Computed values

DFT (r2SCAN) gives VO2(B) in C2/m (+1.6% biaxial strain in the (001) plane) a density of states within about 0.4 eV of the Fermi level of 0.374 states/eV per atom, a spin polarisation near the Fermi level of 99.99 % and a largest spin moment on one atom of 0.895 μB.
SevenNet-l3i5 (machine-learned potential) gives TiTaRu2 in P4/mmm (+1% uniaxial strain along [001]) a volume of 15.3 Å³ per atom.
DFT (PBEsol) predicts that Ta2NbP3 in P-6 has a density of 8.638 g/cm³, a mean distance to the nearest neighbour of 2.420 Å, a lattice constant a of 6.151 Å, a lattice constant c of 3.213 Å and a mean distance from the P site to its 5 nearest neighbours of 2.471 Å.
DFT (r2SCAN) predicts that B20 PtAl in P213 (remark: doubtful) has a density of states within about 0.2 eV of the Fermi level of 0.157 states/eV per atom.
DFT (PBE) gives CdMgZn2Se2Te2 in Cmm2 a formation energy of -0.66 eV per atom.
DFT (PBEsol) gives MnCo3 in Pm-3m (remark: doubtful) a density of 9.695 g/cm³, a mean distance to the nearest neighbour of 2.412 Å, a lattice constant a of 3.411 Å and a mean distance from the Co site to its 12 nearest neighbours of 2.412 Å.
SCAN predicts that elemental bismuth in Fm-3m has a calculated band gap of 0.00 eV. In the lab, Bi (phase not stated) shows a band gap of 0.8 eV (monolayer, planar honeycomb bonded to SiC(0001), topologically nontrivial gap).
rev-vdW-DF2 gives Sn5C4Ge in R3m (-0.75% biaxial strain in the (0001) plane) a lattice constant a of 3.643 Å, a lattice constant c of 47.64 Å, a density of 6.499 g/cm³, a mean distance to the nearest neighbour of 2.246 Å, a shortest distance from Ge to its first shell of neighbours of 2.587 Å and a longest distance from Ge to its first shell of neighbours of 2.699 Å.
DFT (PBEsol) predicts that Cs2SnGeBr3Cl3 in Pmmm (remark: doubtful: the gap is so narrow that the bands may be crossed or inverted) has a calculated band gap of 0.04 eV.
DFT (LDA) predicts that La2RuVO6 in P4/mmm (at 7.5 GPa) (remark: doubtful) has a density of states within about 0.2 eV of the Fermi level of 0.505 states/eV per atom and a largest spin moment on one atom of 0.673 μB.
revPBE+D3(BJ) predicts that silver bismuth diselenide in P4/mmm has a volume of 24.0 Å³ per atom. Measurements on AgBiSe2 (R-3m) find a volume of 24.77 Å³/atom (diffraction).
DFT (PBEsol) predicts that RuNi2Cu in R3m has a formation energy of 0.15 eV per atom.
DFT (PBEsol) gives SrHg2Si2 in Imm2 (-2.4% biaxial strain in the (001) plane) a density of states within about 0.2 eV of the Fermi level of 0.287 states/eV per atom.
DFT (LDA) gives Cs3BrI2 in P4/mmm (+1.5% biaxial strain in the (001) plane, other dimensions held) (remark: without LO-TO splitting) a highest zone-center phonon frequency of 94 cm⁻¹.
rev-vdW-DF2 gives Hf2S3Se in Cm (on the lattice of Mo2S3Se) a density of states within about 0.2 eV of the Fermi level of 0.352 states/eV per atom.
rev-vdW-DF2 predicts that ZnSnCd2O4 in I4mm has a density of 6.340 g/cm³, a mean distance to the nearest neighbour of 2.195 Å, a lattice constant a of 4.110 Å, a lattice constant c of 14.67 Å and a mean distance from the Cd site to its 4 nearest neighbours of 2.235 Å.
HSE06@PBE predicts that Al3Nb3N8 in P-6 (at 15 GPa) has a calculated smallest direct gap of 2.766 eV.
DFT (PBEsol) predicts that Be3MgO4 in Pm has a calculated smallest direct gap of 5.450 eV.
DFT (PBE) predicts that rock-salt zirconium(IV) carbide (remark: without LO-TO splitting) has a highest zone-center phonon frequency of 418 cm⁻¹. In experiments on it, the zone-centre TO phonon is 13 THz (zone-centre optical mode, TO and LO not distinguished).
PW91 gives an isolated sheet of GeBi2Te4 (+1.6% uniaxial strain in its plane, at right angles to a shortest lattice vector, other dimensions held) a calculated smallest direct gap of 1.134 eV.
RPBE gives Y3Hf3CoHg2 in Amm2 a calculated band gap of 0.00 eV.
DFT (r2SCAN) predicts that Nb4CN3 in Cmmm (+1.12% shear strain between [001] and [010]) has a density of states within about 0.2 eV of the Fermi level of 0.371 states/eV per atom, an energy relative to the unstrained cell of 0.535 meV/atom and a shear stress of 1.456 GPa.
SevenNet-l3i5 (machine-learned potential) predicts that HfZrSi2O8 in I-4m2 (+3% biaxial strain in the (001) plane) has an energy relative to the unstrained cell of 19.73 meV/atom and a mean in-plane stress, positive in tension of 8.812 GPa.
DFT (PBE) gives InAl2N3 in P3m1 (+1% uniaxial strain along [11-20]) an energy relative to the unstrained cell of 0.843 meV/atom and a uniaxial stress, positive in tension of 2.206 GPa.